Computed values

According to r²SCAN's bands fitted to HSE06's (with spin-orbit coupling), CuSbTeSe (R3m) (temperature: 300, bands: hse06, doping: 20) has a band gap (+) or band overlap (−) of the band structure used, in HSE06 with SOC of 0.48 eV.

According to derived from AMSET without the carriers' screening of phonons (r²SCAN's bands fitted to HSE06's, with spin-orbit coupling), and from the phonons' Boltzmann equation (r²SCAN+rVV10), Ba3CaCe3ThAs8 (R-3m) (temperature: 600, bands: hse06, carriers: holes, doping: 19) has a maximum p-type thermoelectric figure of merit at 600 K (κL scaled from 300 K) of 0.44.

At the r2SCAN level, a (010)-oriented AgVO3 surface (Fmmm) shows an ionization potential of 6.18 eV.

According to r2SCAN, AgCl (P63/mmc) has an electronic contribution to the dielectric constant of 3.73, a wavenumber of the lowest optical phonon at the Γ point of 32 1/cm, a highest Γ-point phonon frequency including LO–TO splitting of 195 1/cm and an average frequency ω_avg of the polar lattice vibrations of 92 1/cm. Experiment gives AgCl (Fm-3m) an electronic permittivity of 4.04 (square of refractive index).

At the r²SCAN with the coupling to phonons level, Ti3MoC4 (Cmmm) (spin-orbit: if heavy) shows a Sommerfeld coefficient γ (r2SCAN, SOC-corrected where applicable) of 12.26 mJ/(mol K²).

At the HSE06+D3 level, CuAsTeSe (Pnma) shows a volume per atom of 23.1 Å^3/atom.

According to HSE06, cubic LaAlO3 has a theoretical Eg (direct) of 5.03 eV, a crystal density of 6.59 g cm⁻³ and a decomposition energy ΔEd (compound minus competing phases) of -40 meV/atom. As measured, LaAlO3 (R-3c) has a band gap of 5.6 eV (single crystal, optical measurement). As measured, LaAlO3 (perovskite, R-3c) has a density of 6.532 g/cm³ (from unit-cell volume).

At the vdW-DF-cx level, BiGeSbO6 (P312) shows a formation energy of -1.56 eV per atom.

At the HSE06 level, BeS2 (P-421m) (remark: without LO-TO splitting) shows a highest optical phonon frequency at Γ of 626 1/cm.

At the Boltzmann equation in r²SCAN+U level, MgMnVF6 (P42nm) (temperature: 300) (remark: without scattering by spins) shows an average κ_lat (r2SCAN+U, 300 K) of 7.80 W/m-K, a smallest principal value of the lattice thermal conductivity tensor at room temperature from the Boltzmann transport equation with r²SCAN+U of 7.27 W/m-K and a lattice thermal conductivity anisotropy κ_max/κ_min at room temperature (r2SCAN+U, BTE) of 1.20.

According to Boltzmann equation in r²SCAN+rVV10, with W's mass set to 96, WS2 (P63/mmc) (temperature: 300, mass of: W, mass: 96.0) (remark: relaxed again to a volume 8% larger than its try's) has a relative coherence contribution to the lattice thermal conductivity at room temperature (BTE, r2SCAN, one element's mass changed) of 0.03 %, a Γ_4ph/Γ_total of heat-carrying phonons at room temperature (r2SCAN, BTE, mass of one element changed) of 2.1 %, a κ-weighted median phonon MFP at room temperature with mass substitution on one element (Boltzmann transport, r2SCAN meta-GGA) of 216.9 nm, a lattice thermal conductivity along the a axis at room temperature from the Boltzmann transport equation in r2SCAN with the atomic mass of one element changed of 138.31 W/m-K, a κl,b (300 K, BTE, r2SCAN, mass substitution on one element) of 138.31 W/m-K and a r²SCAN Boltzmann transport lattice thermal conductivity κ_lat along c at room temperature with an artificial mass for one element of 4.62 W/m-K.

According to HSE06, K3Mo2O7Br (P63/mmc) has a theoretical band-gap energy of 4.77 eV.

According to PBE0, of the electrons alone, at long wavelengths, monoclinic HfO2 (P21/c) has a birefringence magnitude of 0.074 and a refractive index (RI) of 2.061. When HfO2 (monoclinic, P21/c) is measured, the refractive index is 1.88 (film, at 630 nm, sputtered 120 min, 410 nm thick, spectrophotometry).

At the r²SCAN+U level, CdMn7O12 (Im-3) shows a formation energy of -1.91 eV per atom.

At the r²SCAN+rVV10 level, LiAlSe2 (I-42d) shows a formation energy of -1.25 eV per atom.

At the HSE06 with spin-orbit coupling where it matters, at 300 K level, Zn2GaPN4 (I-42m) shows a m*_DOS,e (HSE06) of 0.31 m_0.

According to HSE06, (SF3)(BF4) (P63mc) has a theoretical band-gap energy of 7.94 eV.

According to HSE06, MgTi4Ni4ZnGe5 (R3m) has a formation energy of -0.58 eV per atom.

At the r2SCAN level, Pd3SnO8 (P2) shows a crystal density of 7.23 g cm⁻³, a decomposition energy ΔEd (compound minus competing phases) of 47 meV/atom and a cohesive energy per atom of 3.95 eV per atom.

At the r²SCAN+rVV10 level, Ca2BiMnSe4 (P4/mmm) (remark: the magnetic order is undecided) shows a maximum atomic magnetic moment μ_max of 4.65 Bohr magnetons, a magnetization of 0.00 T, an unsigned degree of spin polarisation at EF of 0.00 % and an energy gain of the FM state over the most stable alternative spin configuration of -3 meV per magnetic atom.

At the r2SCAN level, ordered YSe0.2S0.8 (I4/m) (spin-orbit: if heavy) shows a r2SCAN resistivity of a square wire of width 8 nm at room temperature, including any spin-orbit correction of 40.1 μΩ cm.

According to GW (G₀W₀@r²SCAN), BaC2O5 (Pc) (start: r²SCAN) has a theoretical band-gap energy of 9.15 eV.

According to r²SCAN+U, Ca2CuNi2V3O12 (C2/c) (remark: the magnetic order is undecided) has a total magnetic moment per atom of 0.00 μB per atom.

According to r2SCAN, a (012)-oriented ZrMoN2 surface (Pnma) has a vacuum work function of 3.84 eV.

According to r²SCAN+rVV10, the (010) surface of KSbSeS (Cc) has a surface energy of 0.22 J/m^2.

At the optB86b-vdW level, MgTe (P4/nmm) shows a formation energy of -0.79 eV per atom. When MgTe (wurtzite, P63mc) is measured, the formation enthalpy is -209.3 kJ/mol (298 K).

According to full matrix elements in PBEsol, on HSE06's bands, YAg3Te3 (P-31m) (carriers: electrons) (remark: not converged) has a μn computed using full matrix elements of 190 cm²/Vs.

According to r2SCAN, BaEuF4 (R-3m) (remark: the magnetic order is undecided) has a total magnetic moment per atom of 1.17 μB per atom.

At the r2SCAN level, TmGeO (P-3m1) shows a crystal density of 8.44 g cm⁻³ and a decomposition energy ΔEd (compound minus competing phases) of 32 meV/atom.

According to a symmetry test for piezoelectricity, TaO(AsO4) (P4/n) has a (e31,f²/ε)_max of 0.0 GPa, a hydrostatic piezoelectric coefficient dh of 0.0 pC/N, a largest shear piezoelectric strain constant of 0.0 pC/N and a max. thickness-shear k² of 0.0 %.

According to HSE06, Ca2In2O5 (Cmcm) has a theoretical band-gap energy of 3.92 eV.

At the r2SCAN level, CaTiO3 (Pbcm) shows a static relative permittivity of 132.4. As measured, CaTiO3 (Pnma) has a static permittivity of 170 (ceramic, approximate).